compound	symmetry	system	measured	method	remark	result
ordered Ba0.75Sr0.25Te	Pm-3m, #221	-1% uniaxial strain along [110]	-	PBEsol	-	minimum optical phonon frequency ω_min at the Γ point (imaginary modes negative) 39.70 cm^-1; average high-frequency dielectric constant 6.277; orientationally averaged refractive index in the long-wavelength limit 2.506
Mn3TiNa2O8	Cc, #9	-	-	PBE+U	-	cell parameter a 6.252 Å; cell parameter along the b axis 10.32 Å; unit-cell parameter c 10.17 Å; β (conventional cell) 97.10 deg
ScB7N8	Cm, #8	-	-	PBE+D3(BJ)	-	calculated Eg (direct) 1.069 eV
ordered Hg0.5Zn0.5O	R3m, #160	-	-	LDA	-	V/N 13.7 A^3/atom
ordered Ga0.5Al0.5As	Pmn21, #31	-	-	PBE	doubtful: it includes the strain energy of another functional's geometry	relative energy E_rel (reference: Cm ordering) -0.262 meV atom⁻¹
cubic barium zirconate	Pm-3m, #221	-	smallest direct gap = 4.86 eV (cubic perovskite, UV-visible transmittance)	HSE06@PBE	-	calculated Eg (direct) 5.291 eV
chalcopyrite zinc tin phosphide	-	-	band gap = 1.45 eV (298 K)	PBEsol	-	calculated band gap 0.81 eV
InB4Sb5	Cm, #8	-	-	r2SCAN	-	DOS near EF (about ±0.2 eV) 0.060 states/eV per atom
SnBaO2	R3m, #160	-	-	SevenNet-0 (machine-learned potential)	-	V/N 21.9 A^3/atom
Ge3Si3N8	Cc	-1.5% biaxial strain in the (100) plane	-	HSE06@PBE	-	calculated band gap 5.01 eV
HfSSe	P-3m1, #164	at 2 GPa	-	rev-vdW-DF2	-	modulus of rigidity (Hill average) 33.13 GPa; Hill-averaged Young's modulus 81.62 GPa; elastic constant C11 137.6 GPa; elastic constant C12 28.40 GPa; elastic constant C13 19.77 GPa; elastic constant C33 70.45 GPa
zinc silicon nitride	R-3m, #166	-	-	PBEsol	-	Debye temperature from elastic wave velocities 752.5 K
Ni3PdSi8	P4/mmm, #123	-	-	PBE	-	V/N 14.2 A^3/atom
vanadyl molybdate	I4mm, #107	-	VMoO5 (P4/n): volume = 13.30 Å³/atom (diffraction)	optB88-vdW	-	V/N 16.6 A^3/atom
CuScTe2	P3m1, #156	-	-	PBE	-	mass density 5.723 g/cm^3; mean nearest-neighbour distance 2.670 Å; cell parameter a 4.235 Å; unit-cell parameter c 6.796 Å; average first-shell bond length around the Te site 2.727 Å
2H delafossite copper indium oxide	-	+3.6% biaxial strain in the (0001) plane, other dimensions held	-	HSE06	-	calculated Eg (direct) 2.090 eV